| Formula | Space group | Case | Theory | Remark | Volume [Å³/atom] | measured |
|---|---|---|---|---|---|---|
| Ge3 Si2 Sn7 | P3m1 | - | GFN1-xTB (tight binding) | - | 29.2 | - |
| ZnSnAs$_2$ (zinc tin diarsenide) | P-4m2 | - | GGA-PBEsol | - | 25.0 | ZnSnAs2 (I-42d): volume 25.04 Å³/atom (diffraction) |
| Pt1 Sn2 | Pnnm | - | GGA-PBEsol | - | 22.7 | Pt1 Sn2 (Fm-3m): volume 22.25 Å³/atom (diffraction) |
| Bi1 Cd1 Cl6 In1 | P312 | - | r2SCAN meta-GGA | - | 32.0 | - |
| Hf2 Rh3 Sc1 | P4/mmm | - | PET-OMAD-S (machine-learned potential) | doubtful: it relaxed to a cell whose proportions differ from the given one's by over 8% | 16.7 | - |
| Au1 Ga1 Li1 Y1 | F-43m | - | DFT-LDA | - | 17.3 | - |
| S1 Se3 Ti2 | Pm | - | BEEF-vdW | - | 23.1 | - |
| Co5Al2In | I4/mmm | - | GGA-PBEsol | - | 12.0 | - |
| Al3 As4 Ga5 Sb4 | Amm2 | +1.5% uniaxial strain along [100] | GGA-PBEsol | - | 25.9 | - |
| InTe (indium(II) telluride) | R3m | -3% biaxial strain in the (0001) plane | r2SCAN+D3(BJ) | - | 34.6 | unstrained InTe (Fm-3m): volume 29.22 Å³/atom (diffraction) |
| chalcopyrite CuInSe2 | I-42d | +1.6% uniaxial strain along [110] | r2SCAN meta-GGA | - | 24.7 | unstrained CuInSe2 (I-42d): volume 24.29 Å³/atom (diffraction) |
| Co2 Fe1 Ge1 | P4/mmm | - | HSE06 hybrid DFT | - | 11.8 | - |
| Nb5Mo | Cmmm | -1.2% uniaxial strain along [010] | r2SCAN+SOC | - | 17.6 | - |
| Ta3Ru2In3 | P-62m | - | r2SCAN meta-GGA | - | 18.1 | - |
| Ca2 P1 | R-3m | - | HSE06+D3(BJ) | - | 32.8 | - |
| NbSi2 | Cmcm | -1.2% biaxial strain in the (001) plane | HSE06 hybrid DFT | - | 14.6 | unstrained NbSi2 (P6222): volume 14.60 Å³/atom (diffraction) |
| La1 Lu1 S3 | Cmcm | - | rev-vdW-DF2 | - | 23.3 | - |
| 2H-carborundum | P6$_3$mc | -1.6% uniaxial strain along [1-100] | GGA-PBEsol | - | 10.2 | unstrained SiC (P63mc): volume 10.34 Å³/atom (diffraction) |
| Cu1 Ni1 Sb2 | P-3m1 | - | PET-OMAD-S (machine-learned potential) | - | 17.9 | volume 18.26 Å³/atom (diffraction) |
| LaNaOSe | P4/nmm | - | vdW-DF-C09 | - | 20.8 | - |
| Ba3SrLi3AgAs4 | Cm | - | PET-MAD-S 1.6 (machine-learned potential) | - | 26.5 | - |
| N6 Ta4 Ti1 V1 | P-6 | - | r2SCAN+SOC | - | 10.8 | - |
| O8 Sb2 Sc1 Y1 | I-4m2 | - | HISS | - | 13.6 | - |
| TaNiSi | F-43m | - | DFT-LDA | - | 14.4 | - |
| TaAl5 | Amm2 | - | HSE03 | - | 16.3 | - |
| TiPt4Al | Cmmm | +2% biaxial strain in the (001) plane | EAM (force field) | doubtful: it relaxed to a cell whose proportions differ from the given one's by over 8% | 15.6 | - |
| Ga1 In3 Sc4 Sr4 | I4mm | +2% uniaxial strain along [110] | HISS | - | 32.1 | - |
| La1 Nb1 O6 Sr2 | R-3 | - | MACE-MPA-0+D3(BJ) (machine-learned potential) | - | 15.4 | - |
| Ca2 I1 N1 | P6$_3$/mmc | - | CHGNet 0.3.0 (machine-learned potential) | - | 23.4 | - |
| NiO (nickelous oxide) | R-3m | -2% uniaxial strain along [1-100] | r2SCANh | - | 8.9 | unstrained NiO (Fm-3m): volume 9.11 Å³/atom (diffraction) |
| C1 Ge6 Si1 | R3m | +1% uniaxial strain along [0001] | DFT-LDA | - | 19.0 | - |
| Cd2 Se1 Te1 | I-42d | - | GGA-PBEsol | - | 31.1 | - |